First-principles data

HGaO₂ in Pmn2₁, using the HAlO₂ cell parameters; PET-OMAD-S (machine-learned potential) (remark: doubtful); Hill shear modulus 130.7 GPa; isotropic Young's modulus in the Voigt–Reuss–Hill (VRH) scheme 342.6 GPa; Poisson's ratio (Hill) 0.310; longitudinal sound velocity vl (polycrystalline) 8.841 km s⁻¹; polycrystalline shear wave velocity 4.636 km s⁻¹; Debye characteristic temperature from elastic data 806.5 K
NaLaTi₂O₆ in P4/mmm; SevenNet-0 (machine-learned potential); bulk modulus B 173 GPa
BaPd₂PSb in P4mm; GGA-PBE; average volume per atom 24 Å³/atom
GeSi₁₃ in R3m, +2% (0001) biaxial strain; GFN1-xTB (tight binding); computed direct gap Eg,dir 1.032 eV
1T-TiSe2 in P-3m1; LDA; electronic density of states near the Fermi level (within about 0.2 eV) 0.320 states/eV per atom; Fermi velocity averaged over the Fermi surface 4.531 10⁵ m/s
MnGaGe in P4/nmm, +1% (100) biaxial strain; RPBE; computed electronic band gap 0.0 eV
TaW2CN2 in Amm2; GGA-PBEsol (remark: doubtful: it includes the strain energy of another functional's geometry); E_f -0.8 eV/atom
cubic K₂TeCl₆; r²SCAN; computed direct gap Eg,dir 2.963 eV
RuCo2Ni2Si10 in I4mm, at 4 GPa; GGA-PBEsol; lattice parameter a 3.756 Å; c 27.27 Å; theoretical density 5.329 g/cm^3; mean nearest-neighbour distance 2.294 Å; shortest Si–X distance (X in the first shell) 2.260 Å; maximum first-shell Si–neighbour separation r_max 2.686 Å
Sb4S3Te3 in C2/m, +2.4% uniaxial strain along [001], other dimensions held; LDA; strain energy Es 3.725 meV per atom; uniaxial stress (tension positive) 1.746 GPa
ordered Ta₀.₅Nb₀.₅N in P3m1, pressure: 20 GPa; r²SCAN; average volume per atom 12 Å³/atom
WMoS2Se2 in Pm, +1% biaxial strain in the (001) plane; HSE06 (remark: doubtful: the step to a band edge, which was taken from another method's bands, may not hold here); computed electronic band gap 1.1 eV; vs lab value: WMoS2Se2 (alloy, P63/mmc): optical gap = 1.74 eV (nanostructure, UV-Vis absorbance)
2H-WSe₂ in P6₃/mmc, (0001) biaxial strain, ε∥ = -4.5%, ε⊥ = 0; HSE03; computed direct gap Eg,dir 1.801 eV; vs lab value: unstrained WSe2 (2H, P63/mmc): smallest direct gap = 1.73 eV
ordered Mg₀.₂₅Cd₀.₅Zn₀.₂₅Se in Cm; GGA-PBEsol; average volume per atom 26 Å³/atom
RuRhCo₂ in P3m1; SevenNet-l3i5 (machine-learned potential); bulk modulus B 248 GPa
SnGe3 in P-3m1, +1.6% biaxial strain in the (0001) plane, other dimensions held; LDA; lowest q = 0 optical phonon frequency ν_opt (minus sign if imaginary) 41.06 cm-1
B1 SrSe, [001] axis strained uniaxially by -1.2%; GGA-PBEsol (remark: doubtful); CBM effective mass 0.37 mₑ
HfZr2NbO8 in P-4m2, +0.75% biaxial strain in the (001) plane; r²SCAN; computed electronic band gap 0.0 eV
ScInAl2O6 in R3; mBJ; computed direct gap Eg,dir 5.501 eV
ZnCu₂P₂ in I4/mmm; GGA-PBEsol; theoretical density 5.930 g/cm^3; mean nearest-neighbour distance 2.387 Å; lattice parameter a 3.880 Å; c 9.465 Å; average distance from the Zn site to its 16 nearest neighbors 3.005 Å
KCaCrO₃ in Cmce; r²SCAN; magnetic moment per atom 0.0 Bohr magnetons per atom
PdCoNi₆ in R3̄m; PET-OMat-S (machine-learned potential) (remark: without LO-TO splitting); highest-frequency Γ mode without LO–TO splitting 253 cm-1
ordered In₀.₄Ga₀.₂Al₀.₄P in R3m; HSE06; computed direct gap Eg,dir 2.016 eV
ScAlSi₂O₇ in C2; GLLB-SC; CBM effective mass 0.74 mₑ
GeTaCSn in Pmm2; PET-OMat-S (machine-learned potential) (remark: doubtful: it relaxed to a cell whose proportions differ from the given one's by over 8%); E_f 0.5 eV/atom
ordered Sr₀.₅Ca₀.₅CO₃ in Pmc2₁, +1.5% (001) biaxial strain; GGA-PBE; strain energy Es 1.641 meV per atom; direction-averaged in-plane stress σip (positive for tension) 1.535 GPa
tetragonal YOCl; HSE06; computed electronic band gap 6.5 eV
PbSrZr₂O₆ in Amm2; GGA-PBEsol; computed direct gap Eg,dir 3.620 eV
BN, atomically thin sheet; GGA-PBE; electron affinity (EA) 1.2 eV
LaNi₂SnSi in I4mm; GGA-PBE; average volume per atom 19 Å³/atom
Al₅B₂As₇ in R3m; PET-OMAD-S (machine-learned potential); bulk modulus B 77 GPa
Li₂PbTa₂O₇ in I4/mmm; GGA-PBEsol; average volume per atom 12 Å³/atom